Simulation summary

Compound  Symmetry  System  Method  Result  measured
Zr₁₀AlGaSn₆  P3̄1m, No. 162  Hf_Zr center (site 2 of 3), dopant: Hf, 10%  r²SCAN+rVV10  density of states within about 0.4 eV of the Fermi level 0.565 states/eV per atom  -
rock salt zirconium mononitride (110)  Fm3̄m, No. 225  film 11.3 angstroms in thickness  DFT-PBEsol  calculated band gap 0.00 eV  bulk ZrN (NaCl type, Fm-3m): band gap 0 eV (a metal, no gap)
orthorhombic germanium monosulfide  Pnma, No. 62  2D slab, 3 ML  vdW-DF-cx  electron affinity 3.65 eV  GeS (Pnma): electron affinity 4.11 eV (photoemission ionisation energy minus band gap)
SnGeC₂  -  2D slab  DFT-PBE  electron affinity 2.84 eV  -